First-principles data

Compound; Space group; System; experimental value; Theory; Remark; Result
orthorhombic CuLaBaS3; Pnma; Zn_Cu center, 1 in 8; -; AM05; doubtful: it includes the strain energy of another functional's geometry; ΔE_sub 0.2 eV
hexagonal Cu3Cd2Si; P63/mmc; -; -; MACE-MPA-0 (machine-learned potential); -; "c44 39.05 GPa; highest Gamma-point phonon wavenumber of the calculated cell 345.1 cm⁻¹; Poisson's ratio (Voigt–Reuss–Hill average) 0.316; longitudinal wave velocity of the polycrystalline aggregate 4.366 km s⁻¹; polycrystalline transverse sound velocity 2.264 km s⁻¹; θD from elastic constants 305.7 K"
Sr2FeTaO6; Fm-3m; neutral H interstitial, 30-atom cell; -; PBEsol+DMFT; not the ground state; "maximum dynamically screened moment of a d shell in the paramagnetic state 4.707 Bohr magnetons; highest instantaneous on-site magnetic moment of the d electrons 4.735 Bohr magnetons"
monoclinic TiBaO3; C2/m; neutral V_O center (site 3 of 3), 30-atom cell; TiBaO3 (P4mm): band gap = 3.3 eV (n-type); DD-r²SCANH; -; "theoretical largest Eg near the Fermi energy 3.007 eV; theoretical highest occupied to lowest unoccupied eigenvalue gap 2.578 eV; cell spin magnetic moment 2 Bohr magnetons; max. atomic spin moment ms 0.594 Bohr magnetons"
rhombohedral CuPtBa2; R3m; -; -; r²SCAN+SOC; doubtful: it includes the strain energy of another functional's geometry; heat of formation -0.5 eV/atom
tetragonal Mg4RbSb3; P4/mmm; neutral V_Sb center (4-fold site), 32-atom cell; -; PBEsol+D3(BJ); -; theoretical highest occupied to lowest unoccupied eigenvalue gap 0.000 eV
orthorhombic TiSi; Cmmm; (100) surface, 5.4 Å film; -; HSEsol; doubtful: it includes the strain energy of another functional's geometry; specific surface energy 1.9 J/m²
tetragonal ordered Ga0.8Al0.2Sb; I-4m2; (100) surface, 4.3 Å film; -; PBEsol; -; specific surface energy 0.5 J/m²
tetragonal CoRuHfSc; P4mm; (110) surface, 6.7 Å film; -; r²SCAN; -; theoretical band gap Eg 0.0 eV
hexagonal AuCuO2; P63/mmc; (10-10) surface, 12.9 Å film; -; HSE06; -; net magnetic moment μ 0.3 μB per atom
monoclinic V2NbS6; Cm; -; -; HSE06+D3(BJ); doubtful; theoretical band gap Eg 0.2 eV
cubic Al3Dy; Pm-3m; (111) surface, 9.7 Å film; -; SevenNet-l3i5 (machine-learned potential); -; specific surface energy 0.9 J/m²
MAX-phase GaTi2C; -; Co_Ga center, 1 in 8; -; PBEsol; -; "lattice parameter a 3.032 Å; c-axis lattice parameter 13.23 Å; avg. dopant–NN distance (12 neighbors) 2.881 Å; relative change in volume per atom -1.332 %"
monoclinic PdPtS4; C2/m; -; -; r²SCAN+D3(BJ); -; electron effective mass m* 0.53 m_e
hexagonal Al2CoZr3Hf3; P-62m; -; -; WC; -; theoretical band gap Eg 0.0 eV
monoclinic ordered In0.75Al0.25Sb; Cm; Ge_Sb center (site 6 of 8), 1 in 16; -; HSE06; -; "theoretical largest Eg near the Fermi energy 0.591 eV; theoretical highest occupied to lowest unoccupied eigenvalue gap 0.000 eV"
tetragonal Bi2O2ClBr; P4mm; -; -; r²SCAN+D3(BJ); -; electron effective mass m* 0.37 m_e
triclinic ordered BaSe1.5S0.5; P1; -; -; HSE06@PBE; -; theoretical band gap Eg 1.4 eV
Ca2MnSnSe4; P2/m; neutral Mn vacancy, 32-atom cell; -; PBEsol; doubtful: the moment doesn't fit the electron count, so bands are partly filled on this k-mesh; "theoretical largest Eg near the Fermi energy 0.737 eV; theoretical highest occupied to lowest unoccupied eigenvalue gap 0.000 eV"
orthorhombic AgCNS; Pnnm; -; AgCNS (C2/c): band gap = 3.4 eV (powder, nanostructure, diffuse reflectance); BLYP; -; "theoretical largest Eg near the Fermi energy 2.187 eV; theoretical highest occupied to lowest unoccupied eigenvalue gap 2.187 eV"
CrB-type MnB; -; -; MnB (Pnma): formation enthalpy = -75.3 kJ/mol (298 K); PET-OMat-S (machine-learned potential); -; heat of formation -0.5 eV/atom
tetragonal AlInPd2Ba; P4/nmm; (100) surface, 6.8 Å film; -; mBEEF; -; density of states within about 0.2 eV of the Fermi energy 0.538 states/eV per atom
orthorhombic Hf2Sr3O7; Ccce; P_O center (site 2 of 3), 1 in 14; -; HSE06; -; "theoretical largest Eg near the Fermi energy 3.805 eV; theoretical highest occupied to lowest unoccupied eigenvalue gap 0.000 eV"
tetragonal Ni2RuW; I4/mmm; -; -; WC; -; "density of states within about 0.2 eV of the Fermi energy 1.101 states/eV per atom; average band velocity magnitude at EF 2.446 10⁵ m/s"